Simulation summary

Experimentally, Cu3SbS4 (I-42m) has a highest zone-centre phonon of 340 cm⁻¹ (nanostructure, micro-Raman). With PET-OMat-S (machine-learned potential), we obtain for Cu₃SbS₄ (space group #215) (-1.2% uniaxial strain along [111]) (remark: without LO-TO splitting) a top optical phonon of 292 cm⁻¹.
With PBEsol, we obtain for CdZn₆O₇ (space group #160) a shear modulus (Hill average) of 33.75 GPa, a Young's modulus (Hill average) of 93.53 GPa, an elastic constant C11 of 193.2 GPa, an elastic constant C12 of 108.4 GPa, an elastic constant C13 of 99.05 GPa and an elastic constant C33 of 230.6 GPa.
Calculations on Hf₂NbSe₆ (space group #148) with r2SCAN+D3(BJ) yield a volume of 24 Å³ per atom.
With HSE06, we obtain for Sc₂InO (space group #166) a density of states within about 0.2 eV of the Fermi level of 0.233 states/eV per atom, a mean Fermi velocity of 6.205 10⁵ m/s, a shear modulus (Hill average) of 75.03 GPa, a Young's modulus (Hill average) of 182.8 GPa, an elastic constant C11 of 214.1 GPa and an elastic constant C12 of 51.61 GPa.